Computed values

Calculations on LiMnO$_{4}$V in #63 (element: Mn) with PBEsol+U+V (U and V by linear response) yield a largest magnetic moment on any atom calculated with PBEsol+U+V of 4.22 Bohr magnetons.
With DFT (r2SCAN), we obtain for GaNbO$_{6}$Sr$_{2}$ in #87 an E$_{f}$ of -2.98 eV atom⁻¹.
Calculations on CrGe$_{2}$NaO$_{6}$ pyroxene with r2SCAN+rVV10 yield a D$_{calc}$ of 4.67 g/cm³, an energy relative to competing phases of -1 meV/atom and a cohesive energy of 5.09 eV atom⁻¹.
Calculations on Cu$_{2}$GdPtZn$_{2}$ in #44 with the Hubbard-I limit (on PBEsol, with multiplets scaled to measurement) yield a valency of the f-element ion within the Hubbard-I approximation of 3 and an energy cost of promoting an electron from the occupied bands into the f states within Hubbard-I of 5.4 eV.
Calculations on FeGe$_{4}$Mn in #8 with DFT (r2SCAN) yield a net magnetic moment μ of 0.00 μ_B/atom.
Calculations on NbO$_{4}$Sm in #141 with a learned potential, at 300 K with vibrations, on a structure that the potential relaxed and DFT didn't yield a MLIP atomic volume at 300 K with phonon contributions of 15.23 Å3/atom.
With AFQMC on cohesion (against r2SCAN), we obtain for ClTl in #225 a ΔE$_{coh}$ (AFQMC − DFT) of 0.16 eV atom⁻¹.
Calculations on LuBS3 in Pna21 with DFT (r2SCAN) yield a D$_{calc}$ of 5.06 g/cm³, an energy relative to competing phases of 71 meV/atom and a cohesive energy of 5.21 eV atom⁻¹.